Ca2VO4 [Cmce, No. 64]
functional: r2SCAN+U
compression modulus: 155 GPa

Ni3Pd13Te2 [C2/m, No. 12]
functional: r2SCAN meta-GGA
remark: the magnetic order is undecided
magnetic moment: 0.25 μB/atom

MnIr [I4_1/amd, No. 141]
functional: r2SCAN meta-GGA
max. atomic moment: 3.48 μ_B
μ_0M_s: 0.00 T
abs(P(EF)): 0.00 %
energetic preference for ferromagnetism over the lowest-lying alternative ordering: -273 meV per magnetic atom

In2SnTe [I-42d, No. 122]
functional: r2SCAN+rVV10
enthalpy of formation: -0.20 eV per atom

Mn2Nb20O17 [I4/mmm, No. 139]
functional: r2SCAN meta-GGA
compression modulus: 219 GPa

FeRuO4 [Pnc2]
functional: r2SCAN meta-GGA
mean atomic volume: 10.2 Å³ per atom

Bi3InTe6 [P3m1, No. 156], NSP calculation
functional: r2SCAN+rVV10
computed direct gap Eg^dir: 0.64 eV

CoGaTaS5 [P-3m1, No. 164]
functional: r2SCAN+rVV10
remark: the magnetic order is undecided
max. atomic moment: 0.27 μ_B
μ_0M_s: 0.05 T
abs(P(EF)): 58 %
energetic preference for ferromagnetism over the lowest-lying alternative ordering: 0.0 meV per magnetic atom

Ni5O4(AsO4)2 [C2, No. 5]
functional: r2SCAN+U
max. atomic moment: 1.68 μ_B
μ_0M_s: 0.12 T
energetic preference for ferromagnetism over the lowest-lying alternative ordering: -3 meV per magnetic atom

MgBeO2 [R-3m, No. 166]
functional: r2SCAN meta-GGA
computed E_gap: 3.86 eV

AgBi2SbO6 [Pm]
functional: r2SCAN+rVV10
density: 8.55 g/cc
cohesive energy: 4.11 eV per atom

quartz-type BPO4 [P3_121, No. 152]
functional: GW (G0W0@r2SCAN)
computed E_gap: 11.04 eV

FeScTaO5 [P2_1/c, No. 14]
functional: r2SCAN+U
max. atomic moment: 3.37 μ_B
energetic preference for ferromagnetism over the lowest-lying alternative ordering: -1 meV per magnetic atom

CrNbRuSe6 [Pc, No. 7]
functional: r2SCAN+rVV10
density: 6.46 g/cc
decomposition energy ΔEd (compound minus competing phases): 56 meV atom⁻¹
cohesive energy: 4.42 eV per atom

GdZrO4 [P-1, No. 2]
functional: r2SCAN meta-GGA
density: 6.91 g/cc
decomposition energy ΔEd (compound minus competing phases): 79 meV atom⁻¹
cohesive energy: 6.89 eV per atom

In7Ge3 [P-3m1]
functional: r2SCAN meta-GGA
mean atomic volume: 26.4 Å³ per atom

Nb2V5Cu3 [P-3m1, No. 164]
functional: r2SCAN meta-GGA
density: 7.48 g/cc
decomposition energy ΔEd (compound minus competing phases): 71 meV atom⁻¹
cohesive energy: 4.76 eV per atom
electronic DOS g(EF): 0.73 per eV per atom

BeF2 [I-42d, No. 122]
functional: r2SCAN meta-GGA
mean atomic volume: 12.5 Å³ per atom
measured: BeF2 (P6222): volume = 12.43 Å³/atom (diffraction)

TcSi3 [C2/c, No. 15]
functional: r2SCAN meta-GGA
mean atomic volume: 14.4 Å³ per atom

Hf2SnO6 [P-3m1, No. 164]
functional: r2SCAN+rVV10
magnetic moment: 0.00 μB/atom

ScVAsSe2 [P4/nmm]
functional: r2SCAN+rVV10
mean atomic volume: 23.3 Å³ per atom

BaMg2Sb2 [P-3m1, No. 164]
functional: diffusion Monte Carlo on cohesion (with LDA's fixed nodes)
E_coh (DMC): 2.98 eV per atom

Ni2VGe [P6_3/mmc, No. 194], (10-10)-oriented surface
functional: r2SCAN meta-GGA
surface energy γ: 2.06 J m-2

NaBaBO3 [C2/m, No. 12], (201)-oriented surface
functional: r2SCAN meta-GGA
surface energy γ: 0.72 J m-2

GeB2Se5 [Cmc2_1, No. 36]
functional: r2SCAN+rVV10
density: 5.11 g/cc
decomposition energy ΔEd (compound minus competing phases): 108 meV atom⁻¹
cohesive energy: 3.90 eV per atom

Y2RhSb [Pnma, No. 62]
functional: r2SCAN meta-GGA
max. atomic moment: 0.07 μ_B
μ_0M_s: 0.05 T
abs(P(EF)): 9 %

LaTh2Mn3C6 [Amm2, No. 38], double counting: fixed, bands: r2scan, kelvin: 600
functional: r2SCAN+DMFT at 600 K with a fixed double counting, paramagnetic
DMFT gap in the paramagnetic phase: 0.0 eV
largest long-lived local moment along one axis in paramagnetic DMFT: 1.31 μ_B
largest unscreened (instantaneous) local moment along one axis within DMFT: 2.29 μ_B

WTeO6 [Imma], (112) surface
functional: r2SCAN meta-GGA
remark: may be polar
surface energy γ: 0.97 J m-2

Ti2TaVN6 [P-4m2, No. 115]
functional: r2SCAN meta-GGA
max. atomic moment: 1.39 μ_B
energetic preference for ferromagnetism over the lowest-lying alternative ordering: -111 meV per magnetic atom

Er8Mn7O24 [P-1, No. 2]
functional: r2SCAN+U
compression modulus: 177 GPa

RbN [C2/m, No. 12]
functional: r2SCAN meta-GGA
enthalpy of formation: -0.06 eV per atom

CaAg4O3 [P-1]
functional: r2SCAN meta-GGA
density: 6.36 g/cc
decomposition energy ΔEd (compound minus competing phases): 45 meV atom⁻¹
cohesive energy: 3.65 eV per atom